At the HSE06 level, ScVBO4 (No. 62) shows a largest site-resolved magnetic moment of 2.14 μ_B, a μ_0M of 0.00 T and a magnetic energy difference ΔE = E_other − E_FM (lowest-energy other order) of -138 meV per magnetic atom. At the PET-OMATPES, in a cluster expansion on structures that the potential relaxed and DFT didn't level, RbFeBeAs2 (No. 131) (pair: Be Fe) (remark: from a poor fit) shows an antisite fraction at 1000 K from an MLIP-based cluster expansion of 50 % and a chemical ordering energy from a cluster expansion fitted to a machine-learning potential of -10 meV per atom. According to PBE, Cd2P3I (C2/c) has a formation enthalpy of -0.2 eV/atom. At the r2SCAN level, Na4MgGe2Se6 (No. 5) shows a formation enthalpy of -1.1 eV/atom. At the r2SCAN level, Re4CoIr (No. 38) shows a computed E_g of 0.0 eV. At the r2SCAN level, (C3H3N3)2(I2) (No. 2) shows a mean atomic volume of 16 Å³/atom. According to r2SCAN, CuB5Se4 (No. 82) has a mean atomic volume of 14 Å³/atom. At the PBE level, Pr2Cr2Si4C (No. 65) (nonmagnetic calculation) shows a mass per unit volume of 5.75 g cm⁻³ and a DOS(E_F) of 0.90 per eV per atom. At the r2SCAN level, EuTaO2N (P4/mmm) shows a B_0 of 218 GPa. According to r2SCAN, HfTi2Nb6P (No. 63) has a mass per unit volume of 8.18 g cm⁻³, a cohesive energy of 6.12 eV/atom and a DOS(E_F) of 1.15 per eV per atom. At the r2SCAN level, MgAl2S4 (No. 160) shows a mean atomic volume of 19 Å³/atom. Experimentally, MgAl2S4 (Pnma) has a volume of 19.10 Å³/atom (diffraction). According to r2SCAN+rVV10, CrB2O3F2 (No. 8) has a formation enthalpy of -2.6 eV/atom. At the r2SCAN level, Sr2HfGeO6 (No. 87) shows a mean atomic volume of 12 Å³/atom. At the PBE level, Ce3Co3As4 (No. 220) shows a largest site-resolved magnetic moment of 0.42 μ_B, a μ_0M of 0.12 T, a modulus of the electron spin polarization P(E_F) of 17 % and a magnetic energy difference ΔE = E_other − E_FM (lowest-energy other order) of 2 meV per magnetic atom. According to r2SCAN+U, Ce2Ti3O9 (No. 123) (remark: the magnetic order is undecided) has a largest site-resolved magnetic moment of 0.95 μ_B, a μ_0M of 0.13 T and a magnetic energy difference ΔE = E_other − E_FM (lowest-energy other order) of 0.0 meV per magnetic atom. At the DD-r2SCANH level, MgF2·5H2O (No. 60) shows a computed E_g of 11.1 eV. At the r2SCAN level, FeBeB (P4/nmm) shows a formation enthalpy of -0.2 eV/atom. According to r2SCAN, NaMn3N4 (No. 221) has a formation enthalpy of -0.1 eV/atom. According to r2SCAN+rVV10, NaBiO2 (No. 15) has a mean atomic volume of 15 Å³/atom. Experiment gives NaBiO2 (C2/c) a volume of 15.60 Å³/atom (diffraction). According to PBE, Li2MgCl4 (No. 227) has a mass per unit volume of 2.03 g cm⁻³, a formation energy with respect to competing phases of 44 meV per atom and a cohesive energy of 3.34 eV/atom. According to r2SCAN, Ag5SbS4 (Cmc21) has a magnetic moment per atom of 0.0 μB per atom. At the r2SCAN level, V6O13 (C2/m) shows a largest site-resolved magnetic moment of 1.02 μ_B, a μ_0M of 0.21 T, a modulus of the electron spin polarization P(E_F) of 100 % and a magnetic energy difference ΔE = E_other − E_FM (lowest-energy other order) of 10 meV per magnetic atom. At the r2SCAN level, FeO2 (P-31m) shows a mass per unit volume of 5.30 g cm⁻³, a cohesive energy of 4.82 eV/atom and a DOS(E_F) of 0.41 per eV per atom. At the HSE06 level, Y2B4O8(C2O4) (No. 2) shows a computed E_g of 5.0 eV. At the r2SCAN level, Mn4SbAs (P4mm) shows a magnetic moment per atom of 0.0 μB per atom. According to HSE06, LaInTe2 (No. 59) has a mean atomic volume of 31 Å³/atom. At the r2SCANh level, MgSiN2 (No. 26) shows a formation enthalpy of -1.3 eV/atom. According to a fit to the RPA's screening (on r2SCAN's bands), Sr2PI (No. 166) has a screening parameter μ of 1.16 Å⁻¹. According to r2SCAN linear response, mean field, Ca2CuO2Br2 (I4/mmm) has a molecular-field Néel point from a linear-response calculation of 461 K. According to r2SCAN+U, Ni2Mn3F10 (C2/m) has a magnetic moment per atom of 0.7 μB per atom. According to r2SCAN, Hf9Nb3Re2 (No. 194) has a formation enthalpy of -0.1 eV/atom. At the r2SCAN+U level, Mn5H2F8 (I41md) shows a B_0 of 84 GPa.